θ-aluminum(III) oxide in C2/m, He$_\text{i}$ migration, net charge 0
functional: r2SCAN
migration barrier (along [0 1 0]): 0.86 eV
upper bound on the migration barrier (within the (2 0 -1) plane): 2.00 eV
upper bound on the migration barrier (in all three dimensions): 2.36 eV

Sr$_{3}$GeO in Pnma, Ge vacancy defect (Vac$_\text{Ge}$)
functional: HSE06
remark: further charges may be stable
transition level above valence band (+2/+1): 0.71 eV
transition level below conduction band (+2/+1): 0.02 eV
transition level above valence band (+1/0): 0.73 eV
transition level below conduction band (+1/0): 0.00 eV

Nb$_{2}$Al (1 0 0) in P4$_{2}$/mnm, Al termination above 2 Nb
functional: r2SCAN
tensile surface stress averaged over directions: 2.0 N/m

Na$_{2}$AgAs (1 1 0) in Cmcm, Na termination above As, from the bulk band edges
functional: r2SCAN
electron affinity: 2.10 eV

Ti$_{0.077}$Si$_{0.923}$C in F$\bar{4}$3m, configurationally random alloy
functional: r2SCAN
mixing energy: 36.7 meV/atom
interaction parameter: 1.033 eV per shared site
density: 3.28 g/cm³
volume above Vegard's law: 0.1 %

stannic sulfite in P2$_{1}$/c, interstitial H atom (H$_\text{i}$)
functional: r2SCAN with HSE06 band edges
emission width at 300 K (hole capture at charge -1): 0.72 eV

V2Rh3Ir3 in Amm2, (011) surface, ending in RhIr over VRh
functional: r2SCAN
work function: 4.98 eV

Ba$_{2}$CaPt$_{7}$B$_{2}$ (0001) in R$\bar{3}$m, half a plane of Pt termination above Ba
functional: r2SCAN
tensile surface stress averaged over directions: 2.9 N/m

Mg2Cd3Se5 in I-4m2, N on Se's site, site 4f at 0 0.5 0.65
functional: r2SCAN+rVV10 with HSE06 band edges
remark: further charges may be stable
transition level above valence band (0/-1): 0.44 eV
transition level below conduction band (0/-1): 1.82 eV

Mn$_{3}$V(PO$_{4}$)$_{6}$ in R3
functional: r2SCAN
formation energy: -2.17 eV/atom

RuTe2 in Pa-3, Te vacancy
functional: r2SCAN with HSE06 band edges
emission width at 300 K (hole capture at charge +1): 0.23 eV

Ta3Sn in Pm-3n, neutral Ta vacancy, Ta-rich
functional: r2SCAN
formation energy: 2.24 eV

IGZO in R3m, Cr-for-Ga substitution (Cr$_\text{Ga}$)
functional: r2SCAN with HSE06 band edges
emission width at 300 K (hole capture at charge 0): 0.64 eV

alpha-trisilicon tetranitride, Zn-for-Si substitution (Zn$_\text{Si}$), Wyckoff site 6c, atomic coordinates 0.09, 0.83, 0.29
functional: r2SCAN with HSE06 band edges
remark: further charges may be stable
emission width at 300 K (electron capture at charge -1): 0.65 eV

Sc$_{6}$Zr$_{2}$N (1 1 0) in C2/c, Sc termination above Sc and Zr
functional: r2SCAN
work function: 3.09 eV

BaZn2P2 in I4/mmm, (101) surface, ending in P over Zn, from the bulk band edges
functional: r2SCAN
ionization potential: 4.60 eV
measured: BaZn2P2 (I4/mmm): ionisation energy = 4.9 eV (powder, photoelectron yield spectroscopy)

molybdic anhydride in Cmcm
functional: r2SCAN+rVV10
energy above hull: 47 meV/atom
cohesive energy: 5.68 eV/atom
density: 4.87 g/cm³
measured: MoO3 (Pnma): density = 4.7 g/cm³ (298 K); MoO3 (orthorhombic, Pnma): cohesive energy = 2136 kJ/mol (atomization energy at 0 K)

Ti2V2O7 in P1, random alloy
functional: r2SCAN+U
mean nearest neighbour distances (Ti–O): 1.99 Å
mean nearest neighbour distances (V–O): 2.02 Å

Sr3VMnO7 in I4/mmm, random alloy
functional: r2SCAN+U
formation energy: -2.83 eV/atom

BaLaAuTe$_{2}$S (1 3 0) in Cmcm, Au termination above S, from the bulk band edges
functional: r2SCAN+rVV10
electron affinity: 3.15 eV

cubic strontium titanium trioxide (1 0 0), TiO$_{2}$ termination above SrO, from the bulk band edges
functional: HSE06
electron affinity: 3.80 eV
measured: SrTiO3 (Pm-3m): electron affinity = 3.9 eV

ordered ferroelectric hafnium zirconate in Pc, Ti$_\text{i}$ migration, net charge +4
functional: HSE06
remark: The lowest form's or the saddle's largest moves, in the smaller cell and then in HSE06, add up to over 0.8 Å, so HSE06's value is less sure
migration barrier (along [1 0 0]): 2.92 eV

MnF3 in C2/c, (11-1) surface, ending in F over 2 F
functional: r2SCAN+U
moment within spheres of topmost atoms (Mn): 3.23 μB

Mg$_{3}$IrO$_{6}$ (11$\bar{2}$0) in R$\bar{3}$, O termination above Mg, from the bulk band edges
functional: HSE06
electron affinity: 5.38 eV